DFT results

## Si2N2O (space group Cmc21), +2% uniaxial strain along [001]
HSE06@PBE results
calculated direct gap E_g,dir: 6.352 eV

## Sn3GeTe4 (space group R3m), -1.2% biaxial strain in the (10-10) plane
GW (G₀W₀@PBE) results
remark: doubtful: the gap is so narrow that the bands may be crossed or inverted
calculated direct gap E_g,dir: 0.057 eV

## Hf2TiSe6 (space group P-3m1), lattice parameters set to Hf2ZrSe6 values
HSE results
calculated direct gap E_g,dir: 0.797 eV

## SnSi6C7 (space group R3m), biaxial ε_∥ = -2%, (0001) plane
GFN1-xTB (tight binding) results
calculated direct gap E_g,dir: 2.553 eV

## Ga2AlN3 (space group Cm), under uniaxial strain of -1.5% in the [100] direction
PBE+D3(BJ) results
calculated direct gap E_g,dir: 2.696 eV
lab value: Ga2AlN3 (alloy, P63mc): band gap 4.09 eV (film, photoluminescence peak)

## SrCaSn2O6 (space group P4/mmm), lattice parameters set to SrCaTi2O6 values
HSE results
calculated direct gap E_g,dir: 4.857 eV

## SrCeO3 (space group P3m1), biaxial ε_∥ = +1.6%, (0001) plane
GGA-PBE results
calculated direct gap E_g,dir: 1.827 eV

## CaSnZr2O6 (space group P4/mmm)
GGA-PBEsol results
calculated direct gap E_g,dir: 2.584 eV

## SnSi2O6 (space group C2), (001) plane strained biaxially by -2.25%, remaining dimensions unchanged
GGA-PBEsol results
calculated direct gap E_g,dir: 3.522 eV

## SnGeSi6 (space group P-42m), at 1.5 gigapascals
PBE0 results
calculated direct gap E_g,dir: 1.398 eV

## Pb2HfTiO6 (space group P4mm), at 15 gigapascals
GGA-PBE results
calculated direct gap E_g,dir: 1.798 eV

## Pb5CdTe6 (space group C2/m)
WC results
calculated direct gap E_g,dir: 0.942 eV

## hexagonal diamond (C), biaxial ε_∥ = -3%, (10-10) plane
GW (G₀W₀@LDA) results
calculated direct gap E_g,dir: 6.121 eV
lab value: unstrained C (diamond, Fd-3m): smallest direct gap 7.4 eV (single crystal, 300 K, type IIa, optical)

## Cd2SeTe (space group P3m1)
GGA-PBEsol results
remark: doubtful: the gap is so narrow that the bands may be crossed or inverted
calculated direct gap E_g,dir: 0.090 eV

## Ti2N2O (space group Cmc21)
GW (G₀W₀@PBEsol) results
calculated direct gap E_g,dir: 3.534 eV

## HfZrO4 (space group R-3m)
GGA-PBEsol results
calculated direct gap E_g,dir: 3.715 eV

## Ge3Si5 (space group P3m1)
LAK results
calculated direct gap E_g,dir: 0.950 eV

## RbMg4ScAs4 (space group P2/m), biaxial ε_∥ = +1%, (001) plane
HSE03 results
calculated direct gap E_g,dir: 1.043 eV

## Mg3Al2N4 (space group C2/c), -1.5% biaxial strain in the (010) plane
HSE06@PBE results
calculated direct gap E_g,dir: 4.151 eV

## LuGa2AlO6 (space group R3)
revPBE+D3(BJ) results
calculated direct gap E_g,dir: 3.399 eV

## PbMgSSe (space group P3m1), at 2 GPa
HSE results
calculated direct gap E_g,dir: 1.767 eV

## Mg2HfGeO6 (space group R3), at 4 gigapascals
LDA results
calculated direct gap E_g,dir: 4.633 eV

## cubic perovskite PbSnO3 (space group Pm-3m)
GW (G₀W₀@PBE) results
calculated direct gap E_g,dir: 3.285 eV
lab value: PbSnO3 (Fd-3m): band gap 2.8 eV (powder, UV-vis diffuse reflectance)

## GeSiO4 (space group P21)
GGA-PBEsol results
calculated direct gap E_g,dir: 3.946 eV